First-principles data

La₂CrCu₃P₄ in P-4m2 (fixed La₂CrIr₃P₄ cell) was studied in r2SCAN, where its mean distance to the closest neighbouring atom equals 2.553 Å and its avg. 1NN shell distance (Cu site) equals 2.418 Å.

BaPb in P-1 was studied in r2SCAN, where its bulk elastic modulus equals 27 GPa.

Within PET-MAD-S 1.6 (machine-learned potential), NaInBiH in P63mc is found to have a formation enthalpy of -0.2 eV per atom.

RhCoAl in Fmmm was studied in PBEsol, where its calculated E_g equals 0.0 eV.

Within DD-r²SCANH, AgBC4N4 in P-43m is found to have a calculated minimum direct energy gap of 8.615 eV.

Sc₂ZrPd in P4/mmm (under biaxial strain of -0.5% in the (001) plane) was studied in r2SCAN, where its strain perpendicular to the (001) plane equals 0.622 %.

CaAu₂Sn₇ in I4/mmm was studied in PBEsol, where its formation enthalpy equals -0.2 eV per atom.

Within PET-OMat-S (machine-learned potential), Ni₂Cu₂Zn in R-3m is found to have a softest optical mode frequency at q = 0 (negative if unstable) of 70.14 cm-1.

Within r2SCAN, Au₂AgPd₂Zn₂ in C2/m is found to have an atomic volume of 16 Å³ per atom.

Ga₄Te₂SeS in Pm ([010] axis strained uniaxially by +1%) was studied in r²SCAN+D3(BJ), where its calculated minimum direct energy gap equals 0.587 eV.

Within WC, Co₂AlSi₂ in P-3m1 is found to have an electronic density of states near the Fermi level (within about 0.2 eV) of 0.294 states/eV per atom.

Within SevenNet-l3i5 (machine-learned potential), FePt₆Ni in P4/mmm (under biaxial strain of -1% in the (001) plane) is found to have an atomic volume of 14 Å³ per atom.

Within HSE06, MnFe4Pt3Pd4 in Pmmm (remark: not the ground state) is found to have a net magnetic moment μ of 1.7 μB/atom.

Ca₂ScTaO₆ in P4/mmm was studied in HSE06, where its calculated minimum direct energy gap equals 3.398 eV.

Ti2Mo5 in C2/m was studied in MACE-MPA-0 (machine-learned potential), where its formation enthalpy equals -0.1 eV per atom.

Within PBEsol, ScAgS₂ in P3m1 is found to have an elastic-constant Debye temperature T_D of 271.6 K.

In2AlSb3 in Cm was studied in mBJ, where its hole eff. mass (directional harmonic avg.) equals 0.173 m_0.

MgVN₂ in P6₃/mmc (fixed MgMoN₂ cell) was studied in PBEsol, where its net magnetic moment μ equals 0.2 μB/atom.

Within r²SCAN+D3(BJ), C₁₀H₆B₂F₄N₄ in C2/m (pressurized to 4 GPa) is found to have an a-axis lattice constant of 10.52 Å, a lattice parameter b of 8.982 Å, a cell length c of 5.018 Å, a density of 2.028 g/cm^3, a mean distance to the closest neighbouring atom of 1.216 Å and a minimum distance from H to its nearest neighbors of 1.060 Å. As measured, C10H6B2F4N4 (C2/m) has a = 10.974, b = 9.604, c = 5.526 Å (295 K, X-ray diffraction, on the paper's own axes).

HfSnO₄ in P-4m2 (pressurized to 9 GPa) was studied in MS2, where its electron effective mass equals 0.30 m_0.

Within PBEsol, MoSiC₂ in R3m is found to have an atomic volume of 11 Å³ per atom.

Within HSE06, PbMgSe₂ in Cm is found to have a calculated E_g of 1.6 eV.

Within HSE06, Cu₃BiSe₄ in C2/m (remark: doubtful: it includes the strain energy of another functional's geometry) is found to have a formation enthalpy of -0.2 eV per atom.

CdMg4O5 in I4/mmm was studied in HSE06, where its calculated E_g equals 3.0 eV.